{"formula": "InAl4P2As3", "sg": "Imm2", "case": "(100) surface, 8.0 Å film", "xc": "TASK", "calculated band gap [eV]": 1.75}
{"formula": "γ′-TaCo3", "case": "Zr on the Co site (ZrCo), 1-in-24 replacement", "xc": "r2SCAN+rVV10", "substitution energy [eV]": 1.69}
{"formula": "Fe2PtAl3", "sg": "P4/mmm", "case": "(110) surface, 8.2 Å film", "xc": "r2SCAN", "remark": "doubtful: it includes the strain energy of another functional's geometry", "surface energy [J/m2]": 1.65}
{"formula": "NbPtSi", "sg": "Pnma", "xc": "HSE06", "calculated band gap [eV]": 0.00}
{"formula": "Sc2Se", "sg": "P-3m1", "case": "neutral Sc vacancy, 27-atom cell", "xc": "PBEsol", "density of states within about 0.4 eV of the Fermi level [states/eV per atom]": 1.073}
{"formula": "Sc2Zr3Ni2", "sg": "C2/m", "xc": "HISS", "calculated band gap [eV]": 0.00}
{"formula": "KLaS2 (potassium lanthanum sulfide)", "sg": "R-3m", "case": "Bi on the La site (BiLa), 1-in-7 replacement", "xc": "PBEsol", "substitution energy [eV]": 4.36}
{"formula": "Sc6IrSb2", "sg": "P-62m", "case": "(10-10) surface plane, thickness t = 13.2 Å", "xc": "HSE06", "calculated band gap [eV]": 0.00}
{"formula": "Ruddlesden–Popper Sr3Ti2O7", "sg": "I4/mmm", "case": "Se substituting for O (site 1 of 3), 1 in 28", "xc": "HSE06", "lattice constant a [Å]": 3.907, "lattice constant c [Å]": 20.94, "mean distance from the doped site to its 2 nearest neighbours [Å]": 2.410, "change in volume per atom [%]": 3.970}
{"formula": "Hf3BSe3", "sg": "P21/m", "case": "(010) surface plane, thickness t = 8.9 Å", "xc": "r2SCAN", "work function [eV]": 4.82}
{"formula": "Mg2ZrPt3", "sg": "P-3m1", "case": "neutral Pt vacancy defect (VPt) (next to 5 Mg and 3 Zr), cell size N_atoms = 36", "xc": "r2SCAN+SOC", "density of states within about 0.4 eV of the Fermi level [states/eV per atom]": 0.448}
{"formula": "AgNCO", "sg": "Cmcm", "case": "Si on the O site (SiO), Si doping level: 8.33%", "measured": "undoped AgNCO (Cmcm): optical gap 4.0 eV (optical)", "xc": "MN15", "remark": "doubtful", "calculated widest gap near the Fermi level [eV]": 2.632}